When cubic SrPtPb intermetallic (space group No. 198) is calculated with PET-OMat-S (machine-learned potential), the bulk modulus is 42 GPa.
When Bi4As3Se (space group Pm) is calculated with HSE06, the calculated band gap is 0.00 eV.
We ran PBEsol on Mo7Pt (space group P4/mmm) and found that its density is 11.70 g/cm³, its mean distance to the nearest neighbour is 2.692 Å, its lattice constant a is 4.427 Å, its lattice constant c is 6.275 Å and its mean distance from the Mo site to its first shell of neighbours is 2.835 Å.
We ran PET-OMat-S (machine-learned potential) on tetragonal CaFeSn intermetallic (space group No. 129) (remark: without LO-TO splitting) and found that its top optical phonon is 203 cm⁻¹.
We ran r²SCAN+D4 on C10H12As2O4 (space group P-1) and found that its calculated band gap is 4.13 eV.
When cubic titanium telluride (Ti3Te) (space group No. 223) (+2% uniaxial strain along [001], other dimensions held) is calculated with MS-PBEl, the density of states within about 0.2 eV of the Fermi level is 1.472 states/eV per atom, the energy relative to the unstrained cell is 4.417 meV/atom and the uniaxial stress, positive in tension is 4.141 GPa.
When Ca3YTe4 (space group Cmmm) is calculated with rMS-RPBEl, the energy of formation is -1.58 eV per atom.
We ran r²SCAN+D3(BJ) on Cu2TeI6 (space group R-3) and found that its calculated band gap is 1.23 eV.
We ran optB86b-vdW on monoclinic iron iodide (FeI3) (space group No. 12) and found that its net moment is 1.14 μB per atom.
As measured, unstrained CoGe (P213) has a band gap of 0 eV (metallic, no gap). When B20 CoGe (space group No. 198) (-1.2% biaxial strain in the (001) plane) is calculated with PBEsol, the calculated band gap is 0.00 eV.
When trigonal cobalt bismuth oxide (CoBi2O6) (space group No. 162) is calculated with SevenNet-l3i5 (machine-learned potential), the elastic constant C44 is 24.81 GPa, the Poisson's ratio (Hill average) is 0.358, the longitudinal speed of sound in a polycrystal is 3.999 km/s, the transverse speed of sound in a polycrystal is 1.883 km/s and the elastic Debye temperature is 265.8 K.
We ran r2SCAN on tetragonal MoCo4Al5 intermetallic (space group No. 123) and found that its volume is 12.0 Å³ per atom.
When trigonal As1 C1 Cr4 Zn2 (space group No. 164) is calculated with WC, the calculated band gap is 0.00 eV.
When rhombohedral tantalum zinc carbide (Ta2ZnC) (space group No. 166) is calculated with r2SCAN, the elastic Debye temperature is 384.3 K.
We ran vdW-DF-cx on orthorhombic BaAg2Pd intermetallic (space group No. 63) (+1.6% biaxial strain in the (100) plane, other dimensions held) and found that its density of states within about 0.2 eV of the Fermi level is 0.364 states/eV per atom.
We ran SCAN on chalcopyrite CuBSe2 (space group I-42d) (at 6 GPa) and found that its mean electron mass is 0.41 electron masses.
Measurements on GeSb4Te7 (amorphous) find an optical gap of 0.5 eV (film, optical transmission). We ran r²SCAN+rVV10 on hexagonal GeSb4Te7 (space group No. 164) (+4.5% shear strain between [0001] and [1-100]) and found that its calculated band gap is 0.31 eV.
When monoclinic S4 Se2 Sn2 Zr1 (space group No. 8) (+2.4% uniaxial strain along [010]) is calculated with HSE06+D3 (remark: doubtful), the hole mass (harmonic mean over directions) is 0.460 m_e.
We ran LDA on AuRhO2 (space group R-3m) (+5.4% shear strain between [1-100] and [0001]) (remark: doubtful: the gap is so narrow that the bands may be inverted) and found that its mean electron mass is 0.52 electron masses.
We ran r2SCAN on triclinic tantalum vanadium cobalt germanide (TaV3Co4Ge4) (space group No. 2) and found that its calculated band gap is 0.00 eV.
When rhombohedral PtCo3Ni intermetallic (space group No. 160) (-1.5% uniaxial strain along [010]) is calculated with HSE06 (remark: doubtful: the cell isn't fully relaxed), the calculated band gap is 0.00 eV.
In experiments on Cu2HgGeS4 (Pmn21), the band gap is 1.6 eV (high-temperature orthorhombic). When wurtzite-stannite Cu2HgGeS4 (space group Pmn21) is calculated with r²SCANh, the calculated band gap is 1.07 eV.
We ran rSCAN on tetragonal CdPt2Al intermetallic (space group No. 123) and found that its density of states within about 0.2 eV of the Fermi level is 0.299 states/eV per atom and its mean Fermi velocity is 8.071 10⁵ m/s.
When rhombohedral Ga1 Hg1 Sb1 Se1 (space group No. 160) is calculated with HSE06, the energy of formation is -0.33 eV per atom.
When trigonal C1 Mo10 Si6 (space group No. 162) is calculated with PBEsol, the energy of formation is -0.41 eV per atom.
When tetragonal zinc gallium aluminum sulfide (ZnGaAlS4) (space group No. 82) (at 1 GPa) is calculated with HSE06@PBE, the calculated smallest direct gap is 4.087 eV.
When triclinic B3 Rb1 S5 (space group No. 1) (on the lattice of KB3S5) is calculated with r2SCAN, the mean electron mass is 1.01 electron masses.
When tetragonal manganese iron magnesium nitride (MnFe2MgN) (space group No. 123) (-1% biaxial strain in the (001) plane) is calculated with r2SCAN (remark: doubtful: it relaxed to a cell whose proportions differ from the given one's by over 8%), the density of states within about 0.2 eV of the Fermi level is 0.447 states/eV per atom, the spin polarisation near the Fermi level is -74.50 %, the largest spin moment on one atom is 3.270 μB, the orbital moment of the most magnetic element is 0.010 μB, the energy relative to the unstrained cell is 2.964 meV/atom and the mean in-plane stress, positive in tension is -4.093 GPa.
When La2NiLiGe4 (space group Amm2) is calculated with PBEsol+DMFT, the largest lasting moment of a d shell in the paramagnet is 0.046 μB, the largest instantaneous moment of a d shell is 0.985 μB and the mass enhancement of the quasiparticles is 1.080.
When tetragonal Mn2Rh5Cu intermetallic (space group No. 139) is calculated with mBEEF (remark: not the ground state), the net moment is 0.11 μB per atom.
We ran PBEsol on Mg4STe3 (space group R3m) and found that its mean electron mass is 0.22 electron masses.
When rhombohedral Pt1 S1 Se1 (space group No. 166) (R-3m order with 38% unlike pairs) is calculated with HSE06+D3(BJ) (remark: doubtful: it includes the strain energy of another functional's geometry), the energy relative to the R-3m order with 25% unlike pairs is 5.372 meV/atom.